[r²SCAN] cubic perovskite HgRbF3: average volume per atom = 19 Å³/atom [measured: volume = 17.86 Å³/atom (diffraction)]
[r²SCAN+rVV10] Cu6TaVTe8 (P-4m2) (remark: without LO-TO splitting): highest Γ-point phonon frequency = 300 1/cm
[r²SCAN+U] triclinic CoTe6O13 (P-1, no. 2): 1D u_rms(Co) at 0 K = 0.043 Å, 1D u_rms(Te) at 0 K = 0.035 Å, 1D u_rms(O) at 0 K = 0.062 Å
[HSE06] rhombohedral IrSr4O6 (R-3c, no. 167), oxygen 1s core state: binding energy E_B (E_VBM = 0) = 527.57 eV